{"formula": "V₃MgN", "sg": "Pm3̄m", "xc": "vdW-DF", "formation energy from the elements [eV/atom]": -0.41}
{"formula": "SnLa₃O", "sg": "Pm3̄m", "case": "+1.6% biaxial strain in the (001) plane, other dimensions held", "xc": "HSE06 hybrid DFT", "calculated band gap E_g [eV]": 0.00}
{"formula": "NbPt", "sg": "Amm2", "xc": "DFT (PBEsol)", "cell volume per atom [A^3/atom]": 16.1}
{"formula": "SnSi₆C₂Ge₅", "sg": "R3m", "xc": "HSE06 hybrid DFT", "formation energy from the elements [eV/atom]": 0.29}
{"formula": "GaIn₃P₂Sb₂", "sg": "Pmm2", "xc": "DFT (PBEsol)", "bulk elastic modulus [GPa]": 55}
{"formula": "r-boron nitride", "case": "-1% uniaxial strain along [11-20]", "xc": "r2SCAN+rVV10", "calculated lowest direct band-gap energy E_dir [eV]": 5.395, "experiment": "BN (hexagonal layered, P63/mmc): smallest direct gap 6.36 eV (film, 300 K, photocurrent excitation spectroscopy)"}
{"formula": "ScCsS₂", "sg": "P6₃/mmc", "case": "-4.5% uniaxial strain along [1-100], other dimensions held", "xc": "DFT-LDA", "lowest ω_opt(Γ) (< 0 if imaginary) [1/cm]": 56.74}
{"formula": "InCsSe", "sg": "C2/m", "xc": "r2SCAN meta-GGA", "ρ [g cm⁻³]": 4.333, "⟨d_NN⟩ [Å]": 3.093, "unit cell dimension a [Å]": 15.46, "unit-cell parameter b [Å]": 4.344, "lattice parameter c [Å]": 7.991, "∠(a, c) of the conventional cell [degrees]": 111.1}
{"formula": "GaAl3B2As6", "sg": "P3m1", "xc": "PET-OMAD-S (machine-learned potential)", "stiffness matrix element C44 [GPa]": 38.85, "ν (Hill average)": 0.267, "empirical-model Hv [GPa]": 6.655, "longitudinal wave velocity of the polycrystalline aggregate [km s⁻¹]": 5.629, "transverse elastic wave velocity in the polycrystal [km s⁻¹]": 3.173, "elastic Debye temperature θ_D [K]": 389.4}
{"formula": "BeGaAlTe4", "sg": "I-4", "case": "+0.8% biaxial strain in the (001) plane", "xc": "r2SCAN meta-GGA", "E(ε) − E(0) [meV atom⁻¹]": 0.758, "mean in-plane normal stress in the tension-positive convention [GPa]": 0.514}
{"formula": "Ga₂Sc", "sg": "P6/mmm", "xc": "DFT (PBEsol)", "lowest ω_opt(Γ) (< 0 if imaginary) [1/cm]": 51.58}
{"formula": "ordered MgSe₀.₂₅Te₀.₇₅", "sg": "I4̄2m", "case": "-1.6% biaxial strain in the (001) plane", "xc": "DD-RSH-CAM+SOC", "calculated band gap E_g [eV]": 3.43}